Simulation summary

[GGA-PBEsol] hexagonal Y4Sc5Zr2Rh9B16 (space group P6/mmm): G-modulus = 115 GPa, Young's modulus E = 287 GPa
[r2SCAN+rVV10] orthorhombic Bi2NiSiS6 (space group Pnma): magnetization M = 0.00 μB/atom
[r2SCAN+rVV10] HfP2Se7 (space group C2/m): ΔEf = -0.51 eV per atom
[HSE] orthorhombic CdMnGeO4 (space group Pnma): K_HSE06 = 120 GPa, modulus of rigidity from HSE06 = 37 GPa, Young's modulus E from the HSE06 hybrid functional = 102 GPa
[r²SCAN] cubic HfCoRhSn (space group F-43m): volume = 16.2 Å^3/atom
[r2SCAN+rVV10] tetragonal Co2Al2S5 (space group I-4m2): maximum local magnetic moment = 2.34 Bohr magnetons, net magnetization = 0.00 T
[r²SCAN] triclinic Nb7C2 (space group P-1): crystallographic density Dx = 8.02 g cm⁻³, energy relative to competing phases = 31 meV per atom, cohesive energy of the solid = 7.06 eV per atom, DOS at EF = 0.51 per eV per atom
[r²SCAN] Mn2BN (space group P63/mmc): crystallographic density Dx = 6.04 g cm⁻³, energy relative to competing phases = 454 meV per atom, cohesive energy of the solid = 4.60 eV per atom, DOS at EF = 0.27 per eV per atom
[r2SCAN+U] Ruddlesden–Popper Sr3V2O7 (space group I4/mmm): ΔEf = -2.98 eV per atom
[r2SCAN+U] VO2(B) (space group C2/m): volume = 11.4 Å^3/atom; vs experimental value: volume = 11.42 Å³/atom (diffraction)
[r2SCAN+rVV10] monoclinic MgSiO2(CO3) (space group Pc): volume = 10.2 Å^3/atom
[r²SCAN] GaSi (space group P-1): ΔEf = 0.03 eV per atom
[r²SCAN] ZnSc2S4 (space group Fd-3m): total (electronic + ionic) dielectric constant = 15.4
[r²SCAN] tetragonal V5Rh3 (space group P-4m2): bulk modulus B = 234 GPa
[r2SCAN+rVV10] rhombohedral Sc2Ag3Sb3 (space group R-3m): magnetization M = 0.00 μB/atom
[r²SCAN] ScIn5O4 (space group R-3m): ΔEf = -1.69 eV per atom
[r²SCAN] monoclinic Mn6N (space group C2/m): crystallographic density Dx = 6.19 g cm⁻³, energy relative to competing phases = 6 meV per atom, cohesive energy of the solid = 3.67 eV per atom, DOS at EF = 0.61 per eV per atom
[r2SCAN+U] orthorhombic Sr3NiO4 (space group Pnnm): magnetization M = 0.00 μB/atom
[r²SCAN] W4CrFePtCu (space group I4/mmm): crystallographic density Dx = 16.02 g cm⁻³, energy relative to competing phases = 218 meV per atom, cohesive energy of the solid = 6.10 eV per atom, DOS at EF = 0.46 per eV per atom
[r2SCAN+U] monoclinic GdNiO2 (space group C2/m): maximum local magnetic moment = 6.85 Bohr magnetons, net magnetization = 0.00 T, ferromagnetic stabilization energy relative to the lowest competing magnetic order = -7 meV per magnetic atom
[r²SCAN] Ba2Nb2O5 (space group Cmmm): ΔEf = -2.79 eV per atom
[r²SCAN] cubic Ta (space group Im-3m): volume = 18.1 Å^3/atom; vs experimental value: volume = 18.06 Å³/atom (diffraction)
[r²SCAN] orthorhombic BaYGe2 (space group Cmcm): ΔEf = -0.81 eV per atom
[r²SCAN] triclinic Al6O8(O2) (space group P-1): crystallographic density Dx = 3.90 g cm⁻³, energy relative to competing phases = 101 meV per atom, cohesive energy of the solid = 6.13 eV per atom
[HSE] rhombohedral FeVO3 (space group R32): theoretical bandgap = 1.99 eV
[r2SCAN+rVV10] rhombohedral SiSb4 (space group R-3m): ΔEf = 0.22 eV per atom
[r²SCAN] Mo7Si3 (space group I-4m2): crystallographic density Dx = 8.71 g cm⁻³, energy relative to competing phases = 89 meV per atom, cohesive energy of the solid = 5.61 eV per atom, DOS at EF = 0.46 per eV per atom
[r2SCAN+DMFT at 600 K with a fixed double counting] hexagonal GdFe3Si2 (space group P6/mmm), double counting: fixed, kelvin: 600: proportion of states on the magnetic ions at the poorer edge of the DMFT band gap, defined as 0 if the gap is absent or set by a broad band = 0.00 %
[r2SCAN+rVV10] orthorhombic Ta37Si13 (space group Cmm2), no spin: theoretical bandgap = 0.00 eV
[DD-r2SCANH] β-berlinite (AlPO4): DD-r2SCANH minimum direct gap minus fundamental gap = 0.02 eV
[r²SCAN] NbCr2P2 (space group P-3): crystallographic density Dx = 5.17 g cm⁻³, energy relative to competing phases = 442 meV per atom, cohesive energy of the solid = 4.28 eV per atom, DOS at EF = 0.17 per eV per atom
[r2SCANh] Cd2(SeO3)(SeO4) (space group Cm): theoretical bandgap = 3.43 eV